DFT results

C$_{16}$H$_{4}$Cl$_{4}$As$_{4}$ (P-1), under an applied pressure of 1.5 GPa by HSE06+D3(BJ) -> calculated band gap 0.0 eV
LaCo$_{2}$GeSb (P4/nmm), at the lattice parameters of LaAg$_{2}$GeSb by PBEsol+DMFT -> calculated band gap 0.0 eV
CuSiF6 (P-1) by PBEsol+DMFT -> calculated band gap 6.0 eV
KBaMo$_{6}$Se$_{6}$ (P-6), at the lattice parameters of KBaMo$_{6}$Te$_{6}$ by optB88-vdW -> calculated band gap 0.0 eV
W$_{2}$Cu$_{5}$Pt$_{7}$Au$_{2}$ (I-42m) by WC -> calculated band gap 0.0 eV
Pb$_{7}$S$_{5}$Se$_{2}$ (C2/m) by PBE0 -> calculated band gap 1.4 eV
La$_{6}$Bi$_{3}$PS$_{2}$ (C2/m) by PBEsol -> calculated band gap 0.0 eV
hexagonal WO3 (P6/mmm), +2.25% shear strain between [1-100] and [0001] by SOGGA -> calculated band gap 0.6 eV; vs observed: WO3 (hexagonal, P6/mmm): band gap 2.74 eV (nanostructure, UV-vis diffuse reflectance)
SrBiPO$_{6}$ (P312) by HSE06 -> calculated band gap 3.2 eV
RuPd$_{3}$Ge$_{4}$ (Pm), biaxial ε$_{∥}$ = +3%, (001) plane by LDA -> calculated band gap 0.0 eV
BaLiSeF (P4/nmm) by HSE06 -> calculated band gap 4.2 eV
Pt$_{3}$Ni$_{5}$ (R-3m), under an applied pressure of 2.5 GPa by r2SCAN -> calculated band gap 0.0 eV
Ti$_{5}$MoRu$_{4}$ (P4/mmm), +1.5% shear deformation between [001] and [110] by PBEsol -> calculated band gap 0.0 eV
Cs$_{4}$Te$_{3}$Se (Pm) by PBEsol -> calculated band gap 1.0 eV
TaVCo$_{2}$ (P2$_{1}$/m), under an applied pressure of 12 GPa by SCAN+rVV10 -> calculated band gap 0.0 eV
Ba$_{2}$Nb$_{5}$O$_{9}$ (P4/mmm), +3% equibiaxial strain in (001), other strain components zero by rMS-RPBEl -> calculated band gap 0.0 eV
FePdCu2 (I-4m2) by HSEsol -> calculated band gap 0.0 eV
Ag$_{4}$Cd$_{2}$SnGeS$_{8}$ (Pm), under an applied pressure of 4.5 GPa by r2SCAN0 -> calculated band gap 2.7 eV
Ge$_{9}$Sn (I-4), biaxial ε$_{∥}$ = -1.6%, (001) plane by optPBE-vdW -> calculated band gap 0.0 eV; vs observed: Ge0.9Sn0.1 (alloy, Fd-3m): smallest direct gap 0.53 eV (film, 59 nm, 82 K, photovoltage spectroscopy)
Ga$_{5}$H$_{9}$ (I4mm), under an applied pressure of 0.5 GPa by GW (G0W0 from PBEsol) -> calculated band gap 4.0 eV
Fe$_{5}$Ir$_{4}$ (I4/mmm) by mBEEF (remark: not the ground state) -> calculated band gap 0.0 eV
Mg3Pt2Al4 (C2/m), on the lattice of Mg3Pt2Ga4 by PBEsol -> calculated band gap 0.0 eV
LaGaH$_{4}$F$_{2}$ (I4/mmm) by B3PW91 -> calculated band gap 3.3 eV
Mg$_{2}$FeH$_{6}$ (Fm-3m) by TPSS -> calculated band gap 2.1 eV